Computed values

Y$_{2}$Ni$_{2}$Se in R$\bar{3}$m, rhombohedral by r2SCAN → field gradient Vzz (Y) -4.46 ×10²¹ V/m², field gradient's asymmetry (Y) 0.00, field gradient Vzz (Ni) -2.76 ×10²¹ V/m², field gradient's asymmetry (Ni) 0.00, quadrupole coupling size (Ni) 10.8 MHz, highest NQR line (Ni) 5.40 MHz
SrBi(BO3)2 in C2/c by r2SCAN → field gradient Vzz (Sr) -2.99 ×10²¹ V/m², field gradient's asymmetry (Sr) 0.50, quadrupole coupling size (Sr) 22.0 MHz, highest NQR line (Sr) 3.60 MHz, field gradient Vzz (Bi) 3.93 ×10²¹ V/m², field gradient's asymmetry (Bi) 0.92
AgGe$_{2}$Te$_{3}$ in Immm, orthorhombic by r2SCAN+rVV10 → formation energy -0.04 eV per atom
CsTa3O12Se2 in P-3m1 by r2SCAN → mean Bader charge (Cs) 0.92 e, mean Bader charge (Ta) 3.07 e, mean Bader charge (Se) 2.08 e, mean Bader charge (O) -1.19 e
RbGe$_{3}$As$_{3}$ in Pnma, orthorhombic by r2SCAN+rVV10 → volume 26.1 Å³ per atom
ZrTa$_{2}$Nb in P4/mmm, tetragonal by r2SCAN → unscreened plasma energy of free electrons 6.54 eV, least unscreened plasma energy over polarisations 5.59 eV, lowest plasmon 13.03 eV, plasmonic quality −ε1/ε2 at 633 nm 0.57, sunlight absorbed by an opaque piece 34 %, daylight through a 10 nm film 31 %
ZrVO$_{4}$ in I4$_{1}$/a, tetragonal by r2SCAN+U → mean Bader basin volume (Zr) 9.7 Å³, mean Bader basin volume (V) 7.5 Å³, mean Bader basin volume (O) 11.7 Å³
Rb$_{3}$Sb$_{2}$Br$_{9}$ in P$\bar{3}$m1, trigonal by HSE06 → calculated least direct gap 2.33 eV, calculated band gap with spin-orbit coupling 2.20 eV, calculated least direct gap with spin-orbit coupling 2.22 eV; vs lab value: optical gap 2.48 eV (at an unstated temperature)